| Compound | Space group | Case | experiment | Theory | Calculated minimum direct band gap [eV] |
|---|---|---|---|---|---|
| monoclinic ordered In₀.₆Ga₀.₄P₀.₈Sb₀.₂ | Cm | - | - | r²SCANh | 1.339 |
| trigonal BaZnO₂ | P3₁21 | - | - | HSE06 | 3.959 |
| orthorhombic InTe | Fmm2 | - | InTe (I4/mcm): band gap = 0.22 eV (polycrystal, optical absorption) | HSE12 | 1.299 |
| orthorhombic Sr₂ZrO₄ | Pbam | - | - | TASK | 5.170 |
| Al5PSb4 | I-4 | on the lattice of Ga5PSb4 | - | B3PW91 | 2.566 |
| orthorhombic YNbO₄ | Cmmm | - | YNbO4 (C2/c): optical gap = 4.3 eV (luminescence excitation spectrum) | HSE06 | 4.059 |
| NaPS3 | Immm | - | - | HSE06 | 2.594 |
| monoclinic ZrTeS₄ | C2/m | - | - | HISS+SOC | 1.558 |
| Na2PdH6 | Fm-3m | +3% uniaxial strain along [001], other dimensions held | - | LDA | 3.491 |
| orthorhombic AgCu₂PS₄ | Pmn2₁ | - | - | BEEF-vdW | 1.294 |
| tetragonal B₂PAs | I4̄2d | -0.8% biaxial strain in the (100) plane | - | PBEsol | 1.157 |
| alpha-GeTe | R3m | -0.5% biaxial strain in the (0001) plane | - | DD-r²SCANH | 0.974 |